Computed values

Crystal & Symmetry & Functional & Remark & Result & measured \\
\hline
CrOCl & Pmmn & vdW-DF2 & - & bulk modulus K 42 GPa & bulk modulus = 29 GPa (orthorhombic FeOCl-type layered ambient phase, single crystal, single-crystal x-ray diffraction in diamond anvil cell) \\
beta-MnB & - & vdW-DF3-opt2 & - & cell volume per atom 8.2 Å³/atom & volume = 8.58 Å³/atom (diffraction) \\
rhombohedral CsGeI$_3$ & - & vdW-DF-cx & - & ΔH$_f$ -0.86 eV atom⁻¹ & - \\
Ag8SnSe6 & Pmn21 & r2SCAN meta-GGA & it relaxed far from the starting structure & E$_{coh}$ 2.97 eV atom⁻¹ & - \\
VPbO$_3$Cl & Pnma & vdW-DF2 & - & cell volume per atom 17.5 Å³/atom & - \\
2H-SnS2 & P-3m1 & DFT (PBEsol) & - & optical dielectric constant 7.45 & electronic permittivity = 5.7 (along c, infrared reflectivity) \\
MnI$_2$ & P-3m1 & vdW-DF2 & - & lattice parameter a 4.281 angstrom; c-axis lattice parameter 7.018 angstrom & a = 4.14 Å (CdI2 type) \\
cubic BN & - & B3LYP & - & c$_{33}$ 826 GPa; c$_{44}$ 462 GPa; c$_{66}$ 462 GPa & C44 = 480 GPa \\
hP12-WB$_2$ & - & revPBE+D3 & - & aggregate shear modulus 245 GPa; polycrystalline elastic modulus E 594 GPa; aggregate Poisson's ratio 0.212; c$_{11}$ 636 GPa; c$_{12}$ 154 GPa; c$_{13}$ 201 GPa & - \\
B2 RhSc & Pm-3m & optB86b-vdW & - & ΔH$_f$ -1.04 eV atom⁻¹ & formation enthalpy = -189 kJ/mol (powder, direct synthesis calorimetry) \\
alunite (KAl$_3$S$_2$O$_{14}$H$_6$) & - & r2SCAN0 & - & bulk modulus K 66 GPa & - \\
Be$_{12}$Ti & I4/mmm & HSE06 hybrid DFT & - & lattice parameter a 7.315 angstrom; c-axis lattice parameter 4.127 angstrom & a = 7.35, c = 4.19 Å (powder diffraction) \\
rutile TiO2 & P42/mnm & BLYP & of the electrons alone, at long wavelengths & index of refraction (n) 2.81; birefringence magnitude 0.301 & refractive index = 2.58 (rutile, single crystal, at 633 nm), size of the birefringence = 0.287 (rutile, mean value) \\
Fe2P-type Ni$_2$P & - & revPBE+D3 & - & ΔH$_f$ -0.62 eV atom⁻¹ & formation enthalpy = -184.9 kJ/mol (hexagonal, 298 K) \\
orthorhombic GaLaO$_3$ & - & revTPSS & - & lattice parameter a 5.514 angstrom; length of lattice vector b 7.800 angstrom; c-axis lattice parameter 5.539 angstrom & a = 3.89 Å (perovskite, on the paper's own axes) \\
MnSO$_4$ & Cmcm & r2SCAN meta-GGA & - & spin contribution to the Mn magnetic moment 4.21 μB & ordered moment = 4.8 μB (orthorhombic, for Mn, 4.2 K) \\